Simulation summary

## intermetallic AuAl$_3$ (Cmcm), spin-paired calculation
DFT (r2SCAN) results
volume: 18 Å³/atom

## La2MgIrO6 (P21/c)
hybrid DFT (HSE06) results
calculated least direct gap: 1.58 eV

## Sb$_{20}$S$_3$F$_{54}$ (P1)
r2SCAN+rVV10 results
calculated band gap: 3.4 eV

## BaBi$_4$Te$_4$ (barium bismuth telluride) (P$\bar{3}$m1)
r2SCAN+rVV10 results
net magnetic moment: 0.0 μB/atom

## Mg$_2$AlGe$_2$P$_5$ (C222$_1$)
DFT (r2SCAN) results
shear modulus: 38 GPa
Young's modulus: 98 GPa

## InSbO$_3$ (R$\bar{3}$)
G₀W₀@r2SCAN results
calculated band gap by G0W0: 4.64 eV

## NaLiC2O4 (P-1)
r2SCAN+rVV10 results
density: 2.39 g/cm³
cohesive energy: 5.39 eV/atom

## NaLi2CaAlSiN4 (Pc)
DFT (r2SCAN) results
bulk modulus: 110 GPa

## KCaLaF$_6$ (potassium calcium lanthanum fluoride) (Cmcm)
DFT (r2SCAN) results
net magnetic moment: 0.0 μB/atom

## Cu$_2$MgZrO$_4$ (copper magnesium zirconium oxide) (Pbcm)
DFT (r2SCAN) results
volume: 13 Å³/atom

## BaGa$_2$Te$_4$ (barium gallium telluride) (I422)
hybrid DFT (HSE06) results
volume: 36 Å³/atom

## Y$_2$AcSe$_4$ (yttrium actinium selenide) (Cmcm)
DFT (r2SCAN) results
formation energy: -2.2 eV/atom

## Pb2Sb3O9Br (P-3)
r2SCAN+rVV10 results
density: 6.67 g/cm³
energy above competing phases: 27 meV/atom
cohesive energy: 4.30 eV/atom

## tungsten silicide(010) (C2/m)
DFT (r2SCAN) results
surface energy: 2.2 J/m2

## Zr$_6$TlAl$_6$C$_9$Sb$_2$ (P$\bar{3}$m1)
r2SCAN+rVV10 results
formation energy: -0.6 eV/atom

## CuAlSi$_2$P$_4$ (I$\bar{4}$)
DD-RSH-CAM with spin-orbit coupling results
calculated band gap: 1.6 eV

## zirconium(II) bromide (P$\bar{1}$)
hybrid DFT (HSE06) results
calculated band gap: 1.1 eV

## CsRbSi$_4$O$_9$ (P6$_3$)
DFT (r2SCAN) results
calculated band gap: 5.7 eV

## ordered Cd$_{0.25}$Zn$_{0.75}$GaSbTe(21$\bar{1}$) (Cm)
r2SCAN+rVV10 results
surface energy: 0.6 J/m2

## Sn$_4$Se$_7$ (tin selenide) (R$\bar{3}$)
r2SCAN+rVV10 results
shear modulus: 19 GPa
Young's modulus: 48 GPa

## NpNbC$_2$ (neptunium niobium carbide) (R$\bar{3}$m)
DFT (r2SCAN) results
bulk modulus: 222 GPa

## Pr$_4$Ru$_3$Rh$_{12}$Hg$_9$B$_8$ (P$\bar{6}$2m)
DFT (r2SCAN) results
remark: 4f moments left out
net magnetic moment: 0.0 μB/atom

## Zn$_5$In$_2$Sn$_5$N$_{12}$ (zinc indium tin nitride) (Pc), (130) face
r2SCAN+rVV10 results
remark: may be polar
surface energy: 1.7 J/m2

## NaBa$_7$Bi$_3$Se$_3$ (sodium barium bismuth selenide) (R3)
DFT (r2SCAN) results
density: 5.61 g/cm³
energy above competing phases: 67 meV/atom
cohesive energy: 3.71 eV/atom

## CuZn$_2$AlTe$_4$ (copper zinc aluminum telluride) (I$\bar{4}$2m)
DFT (r2SCAN) results
electronic permittivity by r2SCAN: 8.23

## Sc$_4$ON$_3$ (P4/mmm)
DFT (r2SCAN) results
surface energy of the lowest termination of the easiest face: 1.29 J/m²

## Ba$_3$MgCdAs$_2$Se$_2$ (R3m)
a fit to the RPA's screening (on r2SCAN's bands) results
inverse range of the screening: 1.17 Å⁻¹

## Sc$_4$GeSi$_2$Te (Cmcm)
r2SCAN+rVV10 results
energy above competing phases: 59 meV/atom
states at Fermi level: 0.49 per eV per atom

## BiSiAsO$_5$ (P2$_1$)
DFT (r2SCAN) results
shear modulus: 15 GPa
Young's modulus: 37 GPa

## Ni$_2$CuZn$_2$Si (nickel copper zinc silicide) (P4/mmm)
DFT (r2SCAN) results
bulk modulus: 163 GPa

## tristrontium tellurate (Pa$\bar{3}$)
DFT (PBEsol) results
volume: 15 Å³/atom
observed: Sr3TeO6 (P-1): volume 14.36 Å³/atom (296 K, diffraction)

## TlNbO3 (Amm2)
DFT (r2SCAN) results
net magnetic moment: 0.0 μB/atom